BRhRuTi in #216 by DFT (PBEsol) => calculated energy band gap 0.0 eV
Bi₃InS₆ in #160, at 0.5 GPa by r2SCAN+D3(BJ) => lattice parameter a 3.949 Å, unit-cell parameter c 54.97 Å, D_calc 6.269 g cm⁻³, average nearest-neighbor distance 2.713 Å, smallest first-neighbour distance of indium 2.551 Å, distance from In to its farthest first-shell neighbor 2.838 Å
BaCaP₂Zn in #36 by PET-OMat-S (machine-learned potential) => atomic volume 25 Å³ per atom
AuSnBi in F-43m by rVV10 => lowest q = 0 optical phonon frequency ν_opt (minus sign if imaginary) 74.77 cm-1
Cu₃O₅Sr₂ in #65, +2% biaxial strain parallel to (010) by HSE06 hybrid DFT => calculated energy band gap 0.0 eV
HgSe₂Sn in #8 by r2SCAN meta-GGA => average nearest-neighbor distance at the 4-coordinate Sn site 2.773 Å
CrTe₂ in #58, +0.5% biaxial strain parallel to (001) by HSE06 hybrid DFT (remark: not the ground state) => largest local spin magnetic moment μ_spin 3.070 μB
Ag₄Al₃ in #107, +2.4% biaxial strain parallel to (001) by PET-OMAD-S (machine-learned potential) => strain energy 5.979 meV per atom, mean in-plane stress (negative in compression) 2.272 GPa
O₄SnW in #52, [010], [001] shear strain component = +1.2% by HSE06 hybrid DFT (remark: doubtful: the differences between the cells may be largely numerical noise or rounding) => calculated minimum direct band gap 2.210 eV [measured: unstrained O4SnW (β, P213): band gap 2.7 eV (approximate)]
NaInSnTe4 in I-4 by r2SCAN meta-GGA => atomic volume 39 Å³ per atom
CuPt₈ in #139 by r2SCAN meta-GGA => lattice parameter a 8.289 Å, unit-cell parameter c 3.907 Å, D_calc 20.09 g cm⁻³, average nearest-neighbor distance 2.714 Å
Lu2TeS in R3m by PET-OMat-S (machine-learned potential) => Debye temperature ΘD from the average sound velocity 256.5 K
Ge₄MnNi₃Y₂ in #115, -0.8% biaxial strain parallel to (001) by DFT (PBEsol) => magnetic moment 0.2 μ_B/atom
Cu₄La₂P₃ in #119 by DFT (PBEsol) => lowest q = 0 optical phonon frequency ν_opt (minus sign if imaginary) 48.01 cm-1
MnNbS₄ in #10 by SevenNet-0 (machine-learned potential) (remark: doubtful: it includes the strain energy of another functional's geometry) => formation energy -0.7 eV/atom
GaSr₃ in #123 by HSE06 hybrid DFT (remark: without LO-TO splitting) => highest phonon wavenumber at q = 0 (without LO–TO splitting) 108 cm-1
Cu₂Se₃Si in #9 by HSE06 hybrid DFT => lattice parameter a 6.705 Å, lattice constant b 11.84 Å, unit-cell parameter c 6.672 Å, D_calc 5.167 g cm⁻³, average nearest-neighbor distance 2.317 Å, β (conventional cell) 107.9 deg [measured: a = 6.669, b = 11.797, c = 6.633 Å (single crystal, single-crystal X-ray diffraction, on the paper's own axes), density 5.15 g/cm³ (β, monoclinic)]
C₂H₈MnN₂O₄Te₂ in #14, at 8 GPa by r2SCAN+rVV10 => average electron effective mass 0.61 mₑ
Ru3Pd3Al5In in Cmm2 by LAK (remark: doubtful: it includes the strain energy of another functional's geometry) => formation energy -0.7 eV/atom
Au₄Mg₃Mn in #139 by MACE-MPA-0 (machine-learned potential) (remark: without LO-TO splitting) => highest phonon wavenumber at q = 0 (without LO–TO splitting) 254 cm-1
YCo2B2 in Fddd, on the lattice of YIr2B2 by r2SCAN meta-GGA => N(E) within ~0.2 eV of EF 0.494 states/eV per atom
HfO₄Sn in #6 by HSEsol => atomic volume 11 Å³ per atom
CaRh3Ge2 in P6/mmm, -3% uniaxial strain along [0001] by HISS (remark: doubtful) => strain energy 9.867 meV per atom
SeSnTe₄Zn₄ in #8 by HSE06 hybrid DFT => D_calc 5.338 g cm⁻³, average nearest-neighbor distance 2.619 Å, lattice parameter a 22.74 Å, lattice constant b 4.281 Å, unit-cell parameter c 6.293 Å, β (conventional cell) 100.0 deg